First-principles data

Within r2SCAN meta-GGA, RuGe2 in Cmce, orthorhombic is found to have a formation energy of -0.06 eV/atom.
Within DFT-LDA, hexagonal diamond Si is found to have a volume of 19.9 Å³/atom. Experiment gives Si (Fd-3m) a volume of 20.02 Å³/atom (298 K, diffraction).
ordered Ba0.5Sr0.5Si2 in P6/mmm, hexagonal was studied in r2SCAN meta-GGA, where its formation energy equals -0.37 eV/atom.
Zr6N6TeS2 in P-31m, trigonal was studied in DFT-LDA (remark: doubtful: it includes the strain energy of another functional's geometry), where its formation energy equals -1.89 eV/atom.
Within PET-OMAD-S (machine-learned potential), GaAlIn8As10 in Cm, monoclinic ([010] axis strained uniaxially by +1%) is found to have a volume of 27.2 Å³/atom.
Within r2SCAN meta-GGA, AlV3N in Cmcm, orthorhombic is found to have a volume of 11.9 Å³/atom.
Within PBEsol+DMFT, CoPt2Cu in P4/mmm is found to have a largest lasting moment of a d shell in the paramagnet of 1.489 μB, a largest instantaneous moment of a d shell of 1.864 μB and a mass enhancement of the quasiparticles of 2.724.
Within SOGGA, La3IrCuNiAl3 in P-62m is found to have a formation energy of -0.53 eV/atom.
Within revTPSS, CoAsS in Pmn21 (started as P21) (remark: doubtful: it includes the strain energy of another functional's geometry) is found to have an energy relative to the Pca21 structure of 14.68 meV/atom.
Bi2Si3O9 in P63/m, hexagonal (ε_biax = +1.5% in the (10-10) plane) was studied in SevenNet-l3i5 (machine-learned potential), where its energy relative to the unstrained cell equals 2.060 meV/atom and its mean in-plane stress, positive in tension equals 1.472 GPa.
hexagonal Gd2O3 in P-3m1 (+0.8% biaxial strain in the (11-20) plane) was studied in DFT (PBEsol), where its strain normal to the (11-20) plane equals -0.796 %.
Within SCAN, FeMgLiO3 in Imm2, orthorhombic ([001] axis strained uniaxially by +1.5%) is found to have a largest spin moment on one atom of 4.052 μB.
Within OFR2, Bi2SnCd in Pmmn, orthorhombic is found to have a density of states within about 0.2 eV of the Fermi level of 0.489 states/eV per atom.
SnSi7C2Ge6 in R3m (+0.8% biaxial strain in the (0001) plane) was studied in PET-OMat-S (machine-learned potential), where its energy relative to the unstrained cell equals 1.361 meV/atom and its mean in-plane stress, positive in tension equals 1.386 GPa.
Zn2Pt3V in P4/mmm, tetragonal was studied in SevenNet-l3i5 (machine-learned potential) (remark: without LO-TO splitting), where its highest zone-center phonon frequency equals 269 cm-1.
Bi2La8Te4SeS in C2/m, monoclinic was studied in DFT (PBEsol), where its formation energy equals -1.58 eV/atom.
Cd2Ge3O8 in C2/m, monoclinic ([100] axis strained uniaxially by -1.2%) was studied in HSE06 hybrid DFT, where its calculated band gap equals 3.58 eV.
Within r2SCAN meta-GGA, cubic GeTe in Fm-3m, cubic is found to have a volume of 26.7 Å³/atom. Experiment gives GeTe (Fm-3m) a volume of 26.81 Å³/atom (diffraction).
Al3In3P4As2 in P3m1, trigonal (ε_biax = +2% in the (0001) plane) was studied in PBEsol+D3, where its hole mass (harmonic mean over directions) equals 0.207 m_e.
KBe4As3 in P4/mmm was studied in optPBE-vdW, where its mean electron effective mass equals 0.41 m_e.
Al7P6Sb in Cm (at 2 GPa) was studied in MS2 (remark: doubtful), where its mean electron effective mass equals 0.32 m_e.
Within GW (G0W0@r²SCAN), a two-dimensional crystal of ordered MoS1.5Te0.5 is found to have a calculated band gap of 2.20 eV.
Sc2Sr3O7 in I4/mmm, tetragonal was studied in SCAN+rVV10 (remark: doubtful: the average over energy may be far from the value at the Fermi level itself, and can even change the other way), where its density of states within about 0.4 eV of the Fermi level equals 0.904 states/eV per atom.
Within r2SCAN meta-GGA, CdPb4S3Se2 in I4/mmm, tetragonal ([001] axis strained uniaxially by +2.4%) is found to have an energy relative to the unstrained cell of 3.630 meV/atom and a uniaxial stress, positive in tension of 1.690 GPa.
W3Ta in Immm, orthorhombic (ε_biax = -3% in the (100) plane) was studied in EAM (force field), where its energy relative to the unstrained cell equals 41.48 meV/atom and its mean in-plane stress, positive in tension equals -13.42 GPa.
Within HSE06 hybrid DFT, Ca4GeTe2S3 in C2, monoclinic ([100] axis strained uniaxially by -2.4%) is found to have a lattice constant a of 12.93 Å, a lattice constant b of 6.076 Å, a lattice constant c of 9.261 Å, a density of 3.680 g/cm³, a mean distance to the nearest neighbour of 2.756 Å and a shortest distance from S to its first shell of neighbours of 2.404 Å.
Within RS-DDH, C9F5N in P-1, triclinic (remark: doubtful: the k-mesh, or the interpolation on it, may be too coarse) is found to have a calculated band gap of 5.52 eV.
Within DFT (PBEsol), Rb2Sb2OSe3 in P1, triclinic is found to have a mean electron effective mass of 0.80 m_e.
Within HSEsol, ZnGeF6 in P-31c, trigonal is found to have a calculated band gap of 6.91 eV.
Li5PS4Cl2 in Amm2 (-4.5% uniaxial strain along [010]) was studied in DFT (PBEsol), where its lattice constant a equals 7.213 Å, its lattice constant b equals 9.804 Å, its lattice constant c equals 6.013 Å, its density equals 2.068 g/cm³, its mean distance to the nearest neighbour equals 2.215 Å and its shortest distance from P to its first shell of neighbours equals 2.050 Å.
Cu5Ge in R32, rhombohedral was studied in PBEsol+D3, where its density of states within about 0.2 eV of the Fermi level equals 0.281 states/eV per atom.
Ag2PtF6 in P-3m1 was studied in HSE06@PBE, where its calculated band gap equals 3.84 eV.